Calculated properties

compound	space group	case	measured	functional	result
niobium dinitride	Cmce	-	-	DFT-r2SCAN	heat of formation -0.70 eV/atom
MnFeSn (101)	Pnma	-	-	DFT-r2SCAN	surface energy 0.86 J/m2
ZnAlSbSe	R3m	-	-	r2SCAN+rVV10	mean atomic volume 25.9 Å3/atom
Cu5O4	P-1	-	-	r2SCAN+U	energy of the lowest non-ferromagnetic order relative to the ferromagnetic state -40 meV per magnetic atom
CaZn3S4	Pmn21	-	-	DFT-r2SCAN	heat of formation -1.28 eV/atom
ZrSi2N4	P-3m1	-	-	DFT-r2SCAN	ρ 4.28 g cm⁻³; decomposition energy ΔEd (compound minus competing phases) 256 meV/atom; crystal binding energy relative to isolated atoms 6.08 eV/atom
U3N5	P21/c	-	-	DFT-r2SCAN	heat of formation -1.68 eV/atom
LaCuO3	C2/m	-	-	r2SCAN+U	heat of formation -2.29 eV/atom
Ag2HfVO5	P4/nmm	-	-	r2SCAN+U	largest site-resolved magnetic moment 0.15 μB; magnetization 0.02 T; modulus of the electron spin polarization P(EF) 68 %
BaSr3Ag4Bi4	P-3m1	-	-	r2SCAN with spin-orbit coupling	energy gap at the r²SCAN level with spin–orbit interaction 0.00 eV
Hf3TiN5	Cmcm	-	-	DFT-r2SCAN	largest site-resolved magnetic moment 0.24 μB; magnetization 0.00 T; modulus of the electron spin polarization P(EF) 0.00 %; energy of the lowest non-ferromagnetic order relative to the ferromagnetic state -10 meV per magnetic atom
CoAlO3	P63/mmc	-	-	DFT-r2SCAN	net magnetic moment μ 0.00 μB/atom
Fe4Co3Ni	P2/m	(100) surface	-	DFT-r2SCAN	surface energy 2.47 J/m2
MgNi2CoO6	R3	-	-	r2SCAN+U	heat of formation -1.36 eV/atom
Al6B	R-3	-	-	DFT-r2SCAN	ρ 2.79 g cm⁻³; decomposition energy ΔEd (compound minus competing phases) 179 meV/atom; crystal binding energy relative to isolated atoms 3.80 eV/atom; electronic DOS g(EF) 0.33 per eV per atom
BaHgSnTe4	P4/nbm	(100) surface	-	r2SCAN+rVV10	VBM depth below vacuum 5.44 eV
SrFe4O7	P-31c	-	-	r2SCAN+U	ρ 4.53 g cm⁻³; decomposition energy ΔEd (compound minus competing phases) 11 meV/atom
MnFe5Ge2	I4/mmm	-	-	DFT-r2SCAN	ρ 8.14 g cm⁻³; crystal binding energy relative to isolated atoms 4.37 eV/atom; electronic DOS g(EF) 0.517 per eV per atom
Cs4(CN)Br3 (11-20)	R3m	-	-	DFT-r2SCAN	surface energy 0.20 J/m2
Tb6OsO12	R-3	-	-	DFT-r2SCAN	ρ 8.54 g cm⁻³; decomposition energy ΔEd (compound minus competing phases) -21 meV/atom
MgSn3Te4	Pm-3m	-	-	r2SCAN+rVV10	modulus of rigidity (G) 31 GPa; tensile modulus 76 GPa
Fe3Sb2O7Br	R3m	-	-	r2SCAN+U+rVV10	ρ 5.24 g cm⁻³; decomposition energy ΔEd (compound minus competing phases) 144 meV/atom
Ti3BO (011)	Cmcm	-	-	DFT-PBEsol	surface energy 2.30 J/m2
FeNi3	I4/mmm	-	FeNi3 (Cu3Au type, Pm-3m): saturation magnetisation = 1.257 T (ordered, approximate); FeNi3 (phase not stated): ordered moment = 2.97 μB (for Fe, ordered alloy, order about 0.9 assumed, neutron diffraction)	DFT-r2SCAN	largest site-resolved magnetic moment 3.12 μB; magnetization 1.37 T; modulus of the electron spin polarization P(EF) 72 %; energy of the lowest non-ferromagnetic order relative to the ferromagnetic state 81 meV per magnetic atom
BeMn4SiB4PoO12	I-4	-	-	r2SCAN+U	net magnetic moment μ 0.00 μB/atom
indium vanadate	P21/m	-	InVO4 (Cmcm): volume = 13.53 Å³/atom (diffraction)	DFT-r2SCAN	mean atomic volume 10.4 Å3/atom
MnWO4(SeO3)	P21/c	-	-	r2SCAN+U+rVV10	computed bandgap energy 1.97 eV
K2MnH4	Pnma	-	-	DFT-r2SCAN	heat of formation -0.22 eV/atom
PtInS4	P-3m1	-	-	r2SCAN+rVV10	ρ 5.96 g cm⁻³; decomposition energy ΔEd (compound minus competing phases) 87 meV/atom; crystal binding energy relative to isolated atoms 3.97 eV/atom
Sr3Ca3Al4Te2O18	P321	-	-	DFT-r2SCAN	net magnetic moment μ 0.00 μB/atom
TlPb2O2I	P21/m	-	-	DFT-HSE06	computed Eg (direct) 3.17 eV
Mg2ZrAu	P-3	-	-	DFT-r2SCAN	mean atomic volume 20.5 Å3/atom